DFT results

compound; space group; case; method; result; measured
FeCuO2; Pna21, #33; -; r2SCAN+U; net magnetization 0.0 μB/atom; FeCuO2 (delafossite, rhombohedral, R-3m): saturation moment per atom = 1.25 μB (powder, in a saturating field, 8 K, pulsed-field magnetization)
RaLa2Al2O7; I4/mmm; temperature: 300, mass of: Ra, mass: 87.6; Boltzmann equation in r2SCAN, with Ra's mass set to 87.6; "average lattice thermal conductivity at 300 K (BTE, r2SCAN) with the atomic mass of one element changed 5.50 W/m·K; maximum directional κL at 300 K from the r2SCAN phonon Boltzmann transport equation with one element's mass modified 5.69 W/m·K; minimum over directions of the lattice thermal conductivity κl at 300 K from r2SCAN Boltzmann transport with mass substitution on one element 5.14 W/m·K; κL,max/κL,min at 300 K (r²SCAN, BTE, mass of one element modified) 1.11; mean phonon thermal conductivity of the isotopically pure crystal at 300 K from the Boltzmann transport equation in r2SCAN, with the mass of one element altered 5.51 W/m·K; average frequency-normalised phonon broadening at 300 K from Boltzmann transport in r2SCAN with a modified mass for one element 3.46 %"; -